Computed values

Q: What does DFT-PBEsol give for the (100) surface plane of Ta3WMo2 intermetallic (space group No. 65) (6.9 Å film)?
A: The surface formation energy is 3.01 J/m².

Q: What does DFT-r2SCAN give for the (11-20) surface of CoPtNiSi3 (space group R3m) (3.7 Å film) (remark: doubtful: the cells may differ in a second way, such as a distortion that only some of them made, so their differences needn't come from the stated change)?
A: The surface formation energy is 1.64 J/m².

Task: estimate the DFT-HSE06 result for P_As in SC16 GaAs (space group No. 205) (1 in 16).
Answer: calculated HOMO-LUMO energy gap ΔEHL 0.074 eV

Task: estimate the DFT-HSE06 result for Pb substituting for Bi in Au4InBiSb2 (space group I4/mmm) (1 in 4).
Answer: mean density of states in a window of roughly ±0.4 eV centred on EF 0.394 states/eV per atom

Task: estimate the DFT-r2SCAN result for the (110) surface plane of VIrCuGa intermetallic (space group No. 216) (18.9 Å film).
Answer: mean density of states in a window of roughly ±0.2 eV centred on EF 0.410 states/eV per atom

Q: What does PET-OMAD-S (machine-learned potential) give for V3MoN4 (space group P-6m2)?
A: The Voigt–Reuss–Hill shear modulus is 238.1 GPa, the E_VRH is 573.7 GPa, the elastic stiffness c11 is 596.6 GPa, the elastic stiffness c12 is 149.0 GPa, the elastic stiffness c13 is 161.8 GPa and the elastic stiffness c33 is 804.8 GPa.

Task: estimate the DFT-HSE06 result for a neutral Li vacancy (site 6 of 6) in Li3TaO4 (space group P2/c) (48-atom cell).
Answer: calculated largest energy gap near the Fermi level 5.234 eV, calculated HOMO-LUMO energy gap ΔEHL 0.000 eV, total magnetization of the cell 1 μB and largest single-site spin moment (m_max) 0.220 μB
In experiments on undoped Li3TaO4 (alloy, Fm-3m), the band gap is 4.65 eV.

Task: estimate the DFT-r2SCAN result for a neutral In vacancy in InGa4AlAs6 (space group Pm) (48-atom cell).
Answer: average outward breathing displacement of the defect's nearest neighbours -0.323 angstrom and displacement d_max of the most displaced host atom 0.449 angstrom